Computed values

Ag<sub>2</sub>CuAl (space group Cm, No. 8), Cm-type order, 50% pairs of dissimilar atoms by r²SCAN => crystallographic density D<sub>x</sub> 8.368 g/cm³, ⟨d<sub>NN</sub>⟩ 2.623 angstrom, unit-cell parameter a 9.127 angstrom, unit-cell edge length b 5.819 angstrom, lattice constant c 9.683 angstrom, conventional unit cell angle β 109.0 °
Zn2TiSiO6 (space group P4/mmm) by SevenNet-l3i5 (machine-learned potential) => cell volume per atom 10.0 Å³/atom
L12 TiZn<sub>3</sub> (space group Pm-3m, No. 221), constrained to the VZn<sub>3</sub> lattice by GGA-PBEsol => net magnetic moment μ 0.00 μB per atom
Ba<sub>2</sub>CaAs<sub>2</sub> (space group Cmc2<sub>1</sub>, No. 36), +3.6% (001) biaxial strain, out-of-plane dimension fixed by GGA-PBEsol => ⟨d<sub>NN</sub>⟩ 3.081 angstrom, distance from calcium to the closest atom in its first coordination shell 2.924 angstrom, first-shell Ca bond distance (max.) 3.055 angstrom
BiSb<sub>3</sub>Se<sub>3</sub>Te<sub>3</sub>, nanosheet by GGA-PBEsol (remark: doubtful) => VBM depth below vacuum 5.54 eV
B3V3N8 (space group Pm) by PET-OMat-S+D3(BJ) (machine-learned potential) (remark: without LO-TO splitting) => highest phonon wavenumber at q = 0 (without LO–TO splitting) 1318 1/cm
WP (space group P63/mmc) by GGA-PBE => cell volume per atom 18.0 Å³/atom [observed: WP (Pnma): volume 14.39 Å³/atom (diffraction)]
HfZrPdAl (space group F-43m, No. 216) by PET-OMat-S (machine-learned potential) => Voigt–Reuss–Hill shear modulus 3.18 GPa, VRH-averaged elastic modulus E 9.46 GPa, c<sub>11</sub> 112.0 GPa, c<sub>12</sub> 107.9 GPa, c<sub>44</sub> 4.31 GPa, Hill-averaged Poisson ratio 0.486
GaAlN<sub>2</sub> (space group P3m1, No. 156), +2% (11-20) biaxial strain by PBE+D3 => cell volume per atom 11.4 Å³/atom
CuGaS<sub>2</sub> (space group R-3m, No. 166), -1.5% (0001) biaxial strain by LDA => DOS within ~0.2 eV of E<sub>F</sub> 0.369 states/eV per atom, avg. Fermi velocity v<sub>F</sub> 4.268 10⁵ m/s, strain energy 3.998 meV/atom, average in-plane stress (tensile positive) -2.981 GPa
Be15Gd6Pd8 (space group Fm-3m) by PBE+U => cell volume per atom 14.7 Å³/atom
BaCaNI (space group Pmm2, No. 25), at 1 gigapascals by GGA-PBEsol => unit-cell parameter a 3.909 angstrom, unit-cell edge length b 4.140 angstrom, lattice constant c 7.778 angstrom, crystallographic density D<sub>x</sub> 4.200 g/cm³, ⟨d<sub>NN</sub>⟩ 2.553 angstrom, distance from nitrogen to the closest atom in its first coordination shell 2.291 angstrom
KCa<sub>4</sub>AsO<sub>3</sub> (space group P-6m2, No. 187), -3% (10-10) biaxial strain, out-of-plane dimension fixed by MACE-MPA-0 (machine-learned potential) => strain energy 12.77 meV/atom, average in-plane stress (tensile positive) -3.067 GPa
SnGeBi<sub>4</sub>S<sub>8</sub>, nanosheet by GGA-PBEsol => ⟨d<sub>NN</sub>⟩ 2.720 angstrom, out-of-plane distance between the outermost atoms 9.834 angstrom, unit-cell parameter a 3.972 angstrom, unit-cell edge length b 6.902 angstrom, average S-site bond length (first coordination sphere) 2.823 angstrom
CoB (space group Cmcm, No. 63), -1.2% strain applied along the [100] axis by PET-OMat-S (machine-learned potential) => strain energy 0.807 meV/atom, σ (uniaxial, tension positive) -2.727 GPa
TiTa<sub>2</sub>NbO<sub>8</sub> (space group Immm, No. 71) by TPSS => DOS within ~0.4 eV of E<sub>F</sub> 0.521 states/eV per atom
half-Heusler HfPtGe (space group F-43m) by r²SCAN => lowest ω<sub>opt</sub>(Γ) (< 0 if imaginary) 172.3 1/cm
Sr<sub>2</sub>ZrTiO<sub>6</sub> (space group P4mm, No. 99) by GGA-PBE => E<sub>form</sub> -3.18 eV/atom
MoBr<sub>3</sub> (space group P6<sub>3</sub>/mcm, No. 193) by PBE+D3(BJ) => DOS within ~0.2 eV of E<sub>F</sub> 0.138 states/eV per atom, spin polarisation of the electronic states near the Fermi level 27.94 %, largest single-site spin moment (m<sub>max</sub>) 1.761 μ_B
PdSeS (space group Pca2<sub>1</sub>, No. 29), -3% strain applied along the [010] axis by rev-vdW-DF2 => cell volume per atom 19.8 Å³/atom
hexagonal GaS, +3% (0001) biaxial strain by PBE+D3(BJ) => unit-cell parameter a 3.698 angstrom, lattice constant c 15.20 angstrom, crystallographic density D<sub>x</sub> 3.755 g/cm³, ⟨d<sub>NN</sub>⟩ 2.373 angstrom, distance from sulfur to the closest atom in its first coordination shell 2.373 angstrom, first-shell S bond distance (max.) 2.373 angstrom [observed: unstrained GaS (GaS type, P63/mmc): a = 3.587 Å; unstrained GaS (P63/mmc): density 3.86 g/cm³ (298 K)]
Ge2S3Se (space group P3m1), at 1 GPa by PBE+D3(BJ) => DOS within ~0.2 eV of E<sub>F</sub> 0.148 states/eV per atom
Sn<sub>4</sub>Ge<sub>2</sub>Se<sub>3</sub>Te<sub>3</sub> (space group P3m1, No. 156) by GGA-PBEsol => cell volume per atom 27.0 Å³/atom
W3Re (space group Immm) by GGA-PBEsol => lowest ω<sub>opt</sub>(Γ) (< 0 if imaginary) 104.8 1/cm